DFT results

[vdW-DF-C09] Hf2CuGa (Fm-3m) (remark: doubtful: it includes the strain energy of another functional's geometry): formation enthalpy = -0.29 eV/atom
[PET-MAD-S 1.6 (machine-learned potential)] CaAu3Sn3 (P21/m): formation enthalpy = -0.34 eV/atom
[LDA] YCuP (P-6m2) (remark: doubtful: it includes the strain energy of another functional's geometry): formation enthalpy = -1.11 eV/atom
[r2SCAN+D4] ceria (CeO2) (Fm-3m): formation enthalpy = -3.77 eV/atom; vs measured: formation enthalpy -1089 kJ/mol (298 K)
[HSE06] Sr2PtNiO6 (R-3) (remark: doubtful: it includes the strain energy of another functional's geometry): formation enthalpy = -1.47 eV/atom
[PBEsol] Al6PAs5 (C2): formation enthalpy = -0.46 eV/atom
[HSE06] Mg11YCu (C2/m): formation enthalpy = -0.04 eV/atom
[r2SCAN+rVV10] FeBi2SnO6 (P21/c) (remark: doubtful: it includes the strain energy of another functional's geometry): formation enthalpy = -1.50 eV/atom
[MS2] Cu4ZnHgGe2S2Se6 (Cm) (remark: doubtful: it includes the strain energy of another functional's geometry): formation enthalpy = -0.26 eV/atom
[PBEsol] CsKCuBrCl6 (I-4m2): formation enthalpy = -1.06 eV/atom
[r2SCAN] Co2Pt3Ni4 (C2/m): formation enthalpy = -0.11 eV/atom
[r2SCAN+SOC] Pt6Cu2Zn (Fmmm) (remark: doubtful: it includes the strain energy of another functional's geometry): formation enthalpy = -0.21 eV/atom
[r2SCAN] CaLaNiCu (Amm2): formation enthalpy = -0.16 eV/atom
[LDA] Ga2S2Te (R-3m), sheet, 1L (remark: doubtful: it includes the strain energy of another functional's geometry): formation enthalpy = -0.43 eV/atom
[PBEsol] Pt8CuAg3 (P-4m2): formation enthalpy = 0.13 eV/atom
[GAM] MgLa3AlS7 (P63) (remark: doubtful: it includes the strain energy of another functional's geometry): formation enthalpy = -1.49 eV/atom
[r2SCAN-L] CrFe2Rh (I4/mmm) (remark: doubtful: it includes the strain energy of another functional's geometry): formation enthalpy = 0.05 eV/atom
[MACE-MPA-0 (machine-learned potential)] Zr3O (P-31c): formation enthalpy = -1.42 eV/atom
[r2SCAN] BaCu2GaS4 (I-42m): formation enthalpy = -1.00 eV/atom
[LDA] In3Ga4PAs6 (Cm) (remark: doubtful: it includes the strain energy of another functional's geometry): formation enthalpy = -0.28 eV/atom
[LDA] Y5Au4Al (P4/mmm) (remark: doubtful: it includes the strain energy of another functional's geometry): formation enthalpy = -0.79 eV/atom
[HSE06] HfZrTi3N5 (R3m): formation enthalpy = -1.78 eV/atom
[MS-B86bl] Ni3CuAl2 (Cmmm) (remark: doubtful: it includes the strain energy of another functional's geometry): formation enthalpy = -0.45 eV/atom
[HSE06] Cd5ZnS5Te (Cm): formation enthalpy = -0.75 eV/atom
[PBEsol] Zn2Mg2S3Se (Pmm2): formation enthalpy = -1.05 eV/atom
[HSE06] ZrPtZn2 (F-43m) (remark: doubtful: it includes the strain energy of another functional's geometry): formation enthalpy = -0.70 eV/atom
[TM] Cu2GeSe3 (Cc) (remark: doubtful: it includes the strain energy of another functional's geometry): formation enthalpy = -0.15 eV/atom; vs measured: formation enthalpy -170 kJ/mol (at 298 K, by electromotive force measurements)
[PBEsol] Sc2SiSe (Cmcm): formation enthalpy = -1.33 eV/atom
[HSE06] Cu4SnSiS6 (Cm): formation enthalpy = -0.50 eV/atom
[r2SCAN] Nb4NiPt3Si8 (I-42m): formation enthalpy = -0.55 eV/atom
[PBEsol] BaCaMg2Bi4 (Imma): formation enthalpy = -0.60 eV/atom
[LDA] Rb2PdH2 (I4/mmm) (remark: doubtful: it includes the strain energy of another functional's geometry): formation enthalpy = -0.28 eV/atom